Simulation summary

Experiment gives Au3In (Pmmn) a volume of 17.98 Å³/atom (diffraction). sX-LDA gives Au3In (Pm-3m) a volume of 18.2 Å³/atom.
rVV10 predicts that AlGeTe3 (C2/m) has a volume of 30.9 Å³/atom.
r2SCAN gives CdZn3SeTeS2 (Pmm2) a volume of 23.9 Å³/atom.
PET-MAD-S 1.6 (machine-learned potential) gives InGa2P3 (Cmc21, no. 36) a volume of 21.9 Å³/atom.
PET-OMAD-S (machine-learned potential) gives Ti4CN3 (Pmmm, no. 47) a volume of 9.4 Å³/atom.
PBEsol predicts that CaCu4P2 (R-3m) (+0.5% biaxial strain in the (0001) plane) has a volume of 14.4 Å³/atom.
SevenNet-l3i5 (machine-learned potential) predicts that SrGaTaSe5 (C2/c, no. 15) has a volume of 27.5 Å³/atom.
In the lab, HgSe (F-43m) shows a volume of 28.07 Å³/atom (diffraction). PBEsol predicts that wurtzite HgSe has a volume of 28.9 Å³/atom.
r2SCAN predicts that MAX-phase Ti2CGe (biaxially strained by +1.5% in the (10-10) plane) has a volume of 13.6 Å³/atom.
In experiments on AlCl3 (C2/m) at ambient pressure, the volume is 22.09 Å³/atom (diffraction). CHGNet 0.3.0+D3(BJ) (machine-learned potential) predicts that AlCl3 (R-3, no. 148) (under an applied pressure of 3 GPa) has a volume of 19.6 Å³/atom.
HISS gives Cd3Hg2SeTe4 (R3m) (-0.8% biaxial strain in the (10-10) plane) a volume of 33.1 Å³/atom.
Measurements on CaSiN2 (Pbca) find a volume of 12.11 Å³/atom (150 K, diffraction). HSE06 gives CaSiN2 (I-42d, no. 122) a volume of 12.0 Å³/atom.
PBEsol predicts that PdIn (R-3m, no. 166) has a volume of 17.1 Å³/atom.
Experimentally, unstrained Pd (Fm-3m) has a volume of 14.75 Å³/atom (diffraction). AM05 gives Pd (Fm-3m, no. 225) (biaxially strained by -0.8% in the (110) plane) a volume of 14.4 Å³/atom.
optB88-vdW predicts that YZrSb (P4/nmm, no. 129) has a volume of 25.6 Å³/atom.
HSE06+D3(BJ) predicts that TiMo3S4Te4 (P3m1, no. 156) (-1% [11-20] uniaxial strain) has a volume of 19.9 Å³/atom.
LDA predicts that KRb3Pt2H4 (P-4m2) has a volume of 23.3 Å³/atom.
GFN1-xTB (tight binding) predicts that SnSi5 (P3m1, no. 156) (biaxially strained by -1.5% in the (0001) plane) has a volume of 22.9 Å³/atom.
HSE06+D3(BJ) gives Ti2Ta2SeS (Imma, no. 74) a volume of 16.2 Å³/atom.
r2SCAN predicts that VIrRhZn (Imm2, no. 44) has a volume of 13.5 Å³/atom.
r²SCAN+D3(BJ) predicts that WMo3Se8 (P-6m2) has a volume of 20.5 Å³/atom.
r²SCAN+rVV10 gives MoMnIrSi (Imm2, no. 44) (remark: doubtful) a volume of 13.3 Å³/atom.
SCAN+rVV10 predicts that Ba3MgTe4 (Pm-3m, no. 221) has a volume of 40.2 Å³/atom.
MACE-MPA-0 (machine-learned potential) predicts that MgCN2 (P63/mmc, no. 194) has a volume of 11.5 Å³/atom.